compound	symmetry	case	method	average volume per atom [A^3/atom]	measured
Mg2Si	Fm-3m	+0.8% uniaxial strain along [111]	PET-MAD-S 1.6 (machine-learned potential)	21.2	unstrained Mg2Si (Fm-3m): volume 21.22 Å³/atom (diffraction)
MgCNi3	Pm-3m	-2% biaxial strain in the (001) plane	PBEsol	10.4	-
Na2O	Fm-3m	-	PBE+D3	13.9	volume 14.25 Å³/atom (diffraction)
NbRh	P4/mmm, no. 123	-	PET-OMAD-S (machine-learned potential)	15.3	volume 15.38 Å³/atom (diffraction)
Mg3CdSe4	P-43m	-	rev-vdW-DF2	27.8	-
Al2Pt	I4/mmm, no. 139	-	PBEsol	14.9	Al2Pt (Fm-3m): volume 17.20 Å³/atom (diffraction)
GaB3As4	P-43m, no. 215	-	LDA	15.4	-
Sc2NiPdSb2	P-4m2, no. 115	-	PET-OMAD-S (machine-learned potential)	19.6	-